Simulation summary

Task: estimate the r2SCAN result for CaBiBS<sub>4</sub> (C2/m).
Answer: mean electronic relative permittivity 5.627 and long-wavelength refractive index (mean over directions) 2.372

Q: What does r²SCAN+D3(BJ) give for K<sub>3</sub>NbSeTe<sub>3</sub> (R3m)?
A: The mean electronic relative permittivity is 4.949 and the long-wavelength refractive index (mean over directions) is 2.224.

Q: What does PBEsol give for Zr<sub>3</sub>Pt<sub>4</sub>P<sub>4</sub> (I-42m) (remark: doubtful)?
A: The mean electronic relative permittivity is 18.38 and the long-wavelength refractive index (mean over directions) is 4.287.

Q: What does PBEsol give for HfAuGa (F-43m) (remark: doubtful)?
A: The mean electronic relative permittivity is 20.56 and the long-wavelength refractive index (mean over directions) is 4.534.

Task: estimate the PBEsol result for In4AlP5 (I-4m2) (remark: doubtful).
Answer: mean electronic relative permittivity 10.76 and long-wavelength refractive index (mean over directions) 3.281

Q: What does PBEsol give for CsRb<sub>3</sub>Na<sub>4</sub>Se<sub>2</sub>Te<sub>2</sub> (I4mm)?
A: The mean electronic relative permittivity is 4.239, the long-wavelength refractive index (mean over directions) is 2.059 and the birefringence (extraordinary less ordinary index) is -0.012.

Q: What does r²SCAN+D3(BJ) give for LaY<sub>2</sub>CuO<sub>6</sub> (Pm)?
A: The mean electronic relative permittivity is 5.255 and the long-wavelength refractive index (mean over directions) is 2.292.

Task: estimate the r²SCAN+D3(BJ) result for MgCd2Be2Te5 (I-4m2) (+3.38% shear strain between [001] and [110]).
Answer: mean electronic relative permittivity 6.731 and long-wavelength refractive index (mean over directions) 2.594

Task: estimate the PBEsol result for LiZrRuBi (F-43m) (remark: doubtful).
Answer: mean electronic relative permittivity 20.54 and long-wavelength refractive index (mean over directions) 4.532

Task: estimate the PBEsol result for SrMg2SbBi (P3m1) (remark: doubtful).
Answer: mean electronic relative permittivity 11.36, mean lattice thermal conductivity at 300 K 3.990 W/(m K), lattice thermal conductivity across the c axis at 300 K 4.190 W/(m K), lattice thermal conductivity along the c axis at 300 K 3.590 W/(m K), mean lattice thermal conductivity at 300 K with a single isotope of each element 4.029 W/(m K) and long-wavelength refractive index (mean over directions) 3.371

Q: What does r2SCAN give for Cu<sub>2</sub>CdCl<sub>4</sub> (P-42m) (on the lattice of Cu2ZnCl4) (remark: doubtful)?
A: The mean electronic relative permittivity is 3.929 and the long-wavelength refractive index (mean over directions) is 1.982.

Task: estimate the r2SCAN result for Sr<sub>2</sub>YAgTe<sub>4</sub> (P2/m) (remark: doubtful).
Answer: mean electronic relative permittivity 7.192 and long-wavelength refractive index (mean over directions) 2.682

Q: What does LDA give for Mg<sub>4</sub>SSe<sub>2</sub>Te (P-4m2)?
A: The mean electronic relative permittivity is 4.931, the long-wavelength refractive index (mean over directions) is 2.220 and the birefringence (extraordinary less ordinary index) is 0.000.

Task: estimate the PBEsol result for SnZrGe<sub>2</sub>O<sub>7</sub> (C2).
Answer: mean electronic relative permittivity 4.622 and long-wavelength refractive index (mean over directions) 2.150

In the lab, Zn2SnO4 (Fd-3m) shows an electronic permittivity of 4.06 (film, optical reflectance) and a refractive index of 2.
Task: estimate the PBEsol result for Zn<sub>2</sub>SnO<sub>4</sub> (I-42m) (remark: doubtful).
Answer: mean electronic relative permittivity 4.609 and long-wavelength refractive index (mean over directions) 2.147

Task: estimate the PBEsol result for LiAg<sub>2</sub>Ga<sub>3</sub>O<sub>6</sub> (C2/m) (remark: doubtful).
Answer: mean electronic relative permittivity 5.073 and long-wavelength refractive index (mean over directions) 2.252

Q: What does r2SCAN give for B<sub>5</sub>N<sub>2</sub>P<sub>2</sub>As (Imm2) (remark: doubtful)?
A: The mean electronic relative permittivity is 7.889 and the long-wavelength refractive index (mean over directions) is 2.809.

Task: estimate the N12 result for Tl<sub>2</sub>Ti<sub>2</sub>O<sub>7</sub> (C2/m).
Answer: mean electronic relative permittivity 5.334 and long-wavelength refractive index (mean over directions) 2.309

Task: estimate the PBEsol+U result for GaVO4 (Cmcm).
Answer: mean electronic relative permittivity 4.449 and long-wavelength refractive index (mean over directions) 2.109

Q: What does PBEsol give for Ca3GeF2 (Cmcm) (remark: doubtful)?
A: The mean electronic relative permittivity is 10.51 and the long-wavelength refractive index (mean over directions) is 3.241.

Q: What does PBEsol give for KGaH<sub>2</sub> (Cmcm) (remark: doubtful)?
A: The mean electronic relative permittivity is 5.916 and the long-wavelength refractive index (mean over directions) is 2.432.

Q: What does PBEsol give for BaSr3Ca2O6 (C2/m)?
A: The mean electronic relative permittivity is 3.965 and the long-wavelength refractive index (mean over directions) is 1.991.

Q: What does HLE16 give for Y<sub>2</sub>CN<sub>2</sub>O<sub>2</sub> (P6<sub>3</sub>/mmc)?
A: The mean electronic relative permittivity is 3.625, the long-wavelength refractive index (mean over directions) is 1.904 and the birefringence (extraordinary less ordinary index) is 0.307.

Task: estimate the PBEsol result for Cs<sub>2</sub>PdSe<sub>2</sub> (Immm) (remark: doubtful).
Answer: mean electronic relative permittivity 6.685 and long-wavelength refractive index (mean over directions) 2.586